Simulation summary

Q: What does DFT-HSE06 give for cubic TaRb2IBr6 [Fd-3m]?
A: The calculated Eg is 3.19 eV.

In the lab, TaSi2 (P6222) shows a shear modulus of 151 GPa (295 K, resonant ultrasound spectroscopy) and a Young's modulus of 359 GPa (295 K, resonant ultrasound spectroscopy).
Task: estimate the DFT-PBE result for C40 TaSi2 [P6222].
Answer: shear modulus G 143 GPa and elastic modulus (E) 340 GPa

Q: What does DFT-r2SCAN give for orthorhombic Co2Sr3O6 [Immm]?
A: The density ρ is 5.35 g/cm^3, the energy relative to competing phases is 26 meV/atom and the cohesive energy per atom is 5.16 eV/atom.

Task: estimate the r2SCAN+rVV10 result for rhombohedral MoRuF6 [R-3].
Answer: formation energy from the elements -2.24 eV/atom

In experiments on Sn2Tl2S5 (C2/c), the band gap is 1.17 eV.
Task: estimate the r2SCAN with spin-orbit coupling result for monoclinic Sn2Tl2S5 [C2/c].
Answer: r2SCAN+SOC band gap 1.64 eV

Task: estimate the the free ion's multiplets result for cubic ZrYbF6 [Fm-3m].
Answer: free-ion μ_eff of the f ion at 300 K 0.00 μB

Q: What does r2SCANh give for tetragonal MgCN2 [I-4m2]?
A: The calculated minimum direct band gap is 5.28 eV and the density ρ is 1.93 g/cm^3.

Task: estimate the DFT-PBE result for hexagonal HgPdDy [P-62m].
Answer: density ρ 11.93 g/cm^3, energy relative to competing phases -22 meV/atom and DOS at the Fermi level 0.78 per eV per atom

Q: What does DFT-HSE06 give for tetragonal AlBe2CuSe4 [I-4]?
A: The calculated Eg is 3.01 eV.

Q: What does r2SCAN+rVV10 give for rhombohedral Sr2SbI [R-3m]?
A: The formation energy from the elements is -1.58 eV/atom.

Task: estimate the DFT-r2SCAN result for orthorhombic Cd4SrK [Imm2].
Answer: volume per atom 29.8 Å3/atom

Task: estimate the r2SCAN+U result for rhombohedral PtCoO3 [R3c].
Answer: density ρ 9.45 g/cm^3

Task: estimate the r2SCANh result for MgFeF6 [P-1].
Answer: calculated minimum direct band gap 1.75 eV and density ρ 3.38 g/cm^3

Task: estimate the DFT-PBE result for tetragonal GaHf2 [I4/mcm].
Answer: density ρ 11.88 g/cm^3, energy relative to competing phases -8 meV/atom, cohesive energy per atom 5.55 eV/atom and DOS at the Fermi level 0.88 per eV per atom

Task: estimate the DFT-r2SCAN result for Ba2CeTiO6 [Fm-3m].
Answer: magnetic moment 0.00 μB per atom

Q: What does r2SCAN+D4 give for rhombohedral Sb2Te2Se [R-3m]?
A: The volume per atom is 31.1 Å3/atom.

Q: What does DFT-r2SCAN give for hexagonal MnVP [P-62m]?
A: The maximum magnetic moment on an individual atom is 2.45 μB, the μ0M is 0.23 T, the abs(P(EF)) is 9 % and the energetic preference for ferromagnetism over the lowest-lying alternative ordering is -154 meV per magnetic atom.

Task: estimate the DFT-r2SCAN result for monoclinic Au9Y [C2/m].
Answer: volume per atom 18.4 Å3/atom

Task: estimate the r2SCAN+rVV10 result for tetragonal VCuLi2S4 [I-4].
Answer: formation energy from the elements -1.03 eV/atom

Q: What does DFT-r2SCAN give for MgTiAu2 [Fm-3m]?
A: The volume per atom is 17.1 Å3/atom.

Q: What does DFT-r2SCAN give for orthorhombic GaPtGd [Pnma]?
A: The volume per atom is 19.8 Å3/atom.

Task: estimate the DFT-PBE result for cubic BiNaSe2 [Fd-3m].
Answer: magnetic moment 0.00 μB per atom

Task: estimate the DFT-PBE result for tetragonal Ni8Mo [I4/mmm].
Answer: formation energy from the elements -0.05 eV/atom

Q: What does DFT-PBEsol give for monoclinic Ag2KF7 [C2]?
A: The formation energy from the elements is -1.42 eV/atom.